First-principles data

Fe5Co3Pt2 [P4/mmm], (001) biaxial strain, ε = -3% / PW91 / net spin moment: 1.94 Bohr magnetons per atom
PdRuSi2 [P21/m], +1% biaxial strain in the (001) plane / MACE-MPA-0 (machine-learned potential) / strain energy: 2.346 meV per atom / average in-plane normal stress (+ tensile, − compressive): 2.594 GPa
MoVS2Se2 [P-6m2], ε_biax = +2.4% in the (0001) plane, all other strains zero / SCAN / largest single-site spin moment (m_max): 1.136 Bohr magnetons
Pb2HfSnO6 [P4mm] / rSCAN / effective mass of electrons: 0.34 m_0
zinc-blende GaN [F-43m] / GFN1-xTB (tight binding) / Hill-averaged shear modulus GH: 54.43 GPa / VRH Young's modulus: 137.6 GPa; vs measured: GaN (F-43m): Young's modulus 293 GPa (film, Berkovich nanoindentation); GaN (P63mc): shear modulus 120 GPa (isotropic average)
cubic SrHfO3 / TASK / effective mass of electrons: 0.50 m_0
ordered WS1.5Se0.5, 2D slab / PBE (remark: doubtful) / E_vac − E_VBM: 5.75 eV
rock-salt TiN [Fm-3m], at 12 GPa / PBEsol (remark: without LO-TO splitting) / highest phonon wavenumber at q = 0 (without LO–TO splitting): 579 cm-1
SiTi [Fm-3m], (001) biaxial strain, ε = -0.5% / PET-MAD-S 1.6 (machine-learned potential) / lowest zone-center optical phonon frequency (negative if imaginary): 420.1 cm-1
BiVC2 [P6_3mc], ε_biax = +2.4% in the (0001) plane, all other strains zero / PBE+D3(BJ) / mean nearest-neighbor separation: 2.034 Å / minimum distance from C to its nearest neighbors: 1.913 Å / distance from carbon to the furthest atom in its first coordination sphere: 2.004 Å
AlInPAs [R3m], -0.8% biaxial strain in the (11-20) plane / PET-OMat-S (machine-learned potential) / cell volume per atom: 24.6 Å³ per atom
CoCuAl2 [P4/mmm], at 10 GPa / PBEsol / calculated band gap: 0.00 eV
YScSi2O7 [C2], +1.8% [010]/[100] shear strain / GW (G0W0@PBE) / calculated band gap: 7.62 eV
LaYAl2S6 [R32], (0001) biaxial strain, ε = -2.4% / PBE / calculated band gap: 1.41 eV
HfF2I2 [Cmmm], -0.8% uniaxial strain along [100] / PBE+D3(BJ) / a: 4.109 Å / unit cell dimension b: 18.06 Å / cell parameter along the c axis: 4.139 Å / density: 5.086 g cm⁻³ / mean nearest-neighbor separation: 2.328 Å / minimum distance from F to its nearest neighbors: 2.054 Å
β-quartz SiO2, uniaxial [11-20] strain of +0.5% / PBEsol / strain energy: 0.126 meV per atom / σ_uniaxial (tensile > 0): 0.631 GPa